First-principles data

1. caesium dithionate (P6₃mc), (101̄0) slab: r2SCAN+rVV10 (remark: may be polar) specific surface energy 0.73 J/m²
2. MgHfTeO₆ (P312), (101̄2) slab: DFT (r2SCAN) (remark: may be polar) specific surface energy 1.67 J/m²
3. Ba₆Sr₃Pb₃Cu₆Sn₆Sb₂S₃₂ (R3), temperature: 300: DFT (r2SCAN) phonon thermal conductivity κph in the direction where it is highest, from the Boltzmann equation with r2SCAN at 300 K 0.45 W/mK, average LTC at 300 K excluding isotope scattering, from r2SCAN Boltzmann transport calculations 0.41 W/mK, proportion of heat-carrying phonon scattering due to four-phonon interactions in an r2SCAN BTE calculation at 300 K 18.3 %, thermal-conductivity-weighted median phonon mean free path at 300 K from r2SCAN BTE calculations 29.3 nm, r2SCAN phonon thermal conductivity in the a direction at 300 K from Boltzmann transport theory 0.39 W/mK, phonon thermal conductivity along b at 300 K from r²SCAN Boltzmann transport calculations 0.39 W/mK
4. Na₂AgPO₄ (Pmn2₁): G₀W₀@r2SCAN G₀W₀ onset energy for fast impact ionization by hot electrons 11.0 eV, calculated G0W0 band gap used for the impact ionization rates 4.96 eV, G0W0 onset energy for rapid impact ionization by hot holes 18.9 eV, one-shot GW lifetime of electrons 15 eV above the bottom of the conduction band 2.91 fs
5. ordered SnTe₀.₂₅Se₀.₇₅ (Pm): r2SCAN+rVV10 formation enthalpy -0.41 eV atom⁻¹
6. GaAlTiO₅ (Amm2), (010) slab: DFT (r2SCAN) specific surface energy 1.24 J/m²
7. Pt₄TeSe₄ (P3̄m1): vdW-DF3-opt2 net magnetization 0.00 μ_B/atom
8. Ba₂CuMoO₆ (Cmc2₁): r2SCAN+U (remark: the magnetic order is undecided) largest local moment 0.66 Bohr magnetons, magnetization 0.08 T, E(lowest non-FM order) − E(FM) 0.0 meV per magnetic atom
9. Sc2Nb2N (P4/nmm): DFT (r2SCAN) formation enthalpy -0.79 eV atom⁻¹
10. Cu₂TiO₄ (I4₁/a): r2SCAN+U (remark: the magnetic order is undecided) net magnetization 0.29 μ_B/atom
11. BiSbTeSe₂ (R3m): DFT (r2SCAN) bulk modulus 22 GPa; vs measured: BiSbTeSe2 (alloy, R-3m): bulk modulus = 46.5 GPa (high-pressure X-ray diffraction)
12. Ti3N3F2 (I4/mmm): DFT (r2SCAN) elastic shear modulus 126 GPa, Young's modulus 317 GPa